Simulation summary

Crystal & Space group & Case & measured & Functional & Remark & Result \\
\hline
rutile SnO2 & P42/mnm & - & shear modulus 101.8 GPa (cassiterite (rutile structure), 298 K, isotropic average), Young's modulus 262 GPa (single crystal, Voigt-Reuss-Hill average of ultrasonic elastic constants), Poisson's ratio 0.29 (single crystal, Voigt-Reuss-Hill average of ultrasonic elastic constants), C11 262 GPa (single crystal, ultrasonic pulse superposition), C12 177.2 GPa (cassiterite (rutile structure), 298 K), C13 156 GPa (single crystal, ultrasonic pulse superposition) & r²SCAN+D4 & - & orientation-averaged shear modulus G 99.1 GPa; tensile modulus (isotropic) 257 GPa; isotropic Poisson ratio ν 0.297; second-order elastic constant C$_{11}$ 258 GPa; second-order elastic constant C$_{12}$ 180 GPa; second-order elastic constant C$_{13}$ 155 GPa \\
LuCoC2 & Amm2 & - & - & optB88-vdW & - & net magnetization 0.00 μB/atom \\
Cr$_{3}$Si & Pm-3n & - & shear modulus 137 GPa, Young's modulus 342 GPa (single crystal, Voigt-Reuss mean of ultrasonic elastic constants), Poisson's ratio 0.286, C11 415.5 GPa (single crystal, ultrasonic wave speeds), C12 98.7 GPa & r²SCAN+D4 & - & orientation-averaged shear modulus G 166 GPa; tensile modulus (isotropic) 372 GPa; isotropic Poisson ratio ν 0.116; second-order elastic constant C$_{11}$ 411 GPa; second-order elastic constant C$_{12}$ 36.6 GPa; second-order elastic constant C$_{13}$ 36.6 GPa \\
ZnTe & F-43m & - & zone-centre TO phonon 177 cm⁻¹ (zincblende, bulk sample) & HSEsol & - & zone-center TO phonon frequency 183 cm⁻¹ \\
bixbyite-type Tm$_{2}$S$_{3}$ & - & r2SCAN-optimized structure & Tm2S3 (cubic): band gap 2.43 eV & G0W0 and the Wannier-Mott model, for the lowest exciton, which may be dark or indirect & with the binding by the Wannier–Mott model; 4f levels left out & computed E$_{g}$ (optical) 3.72 eV \\
K$_{2}$CuGa$_{3}$Se$_{6}$ & C2/c & - & - & PBEsol & - & computed VBM–CBM gap 1.22 eV \\
CdI2-type MnI$_{2}$ & - & - & formation enthalpy -58 kcal/mol, or -0.838 eV/atom (298 K) & revTPSS & it relaxed far from the starting structure & formation enthalpy -0.48 eV/atom \\
NaAsSe2 & Pbca & - & volume 26.13 Å³/atom (diffraction) & optB86b-vdW & - & mean atomic volume 25.9 Å³ per atom \\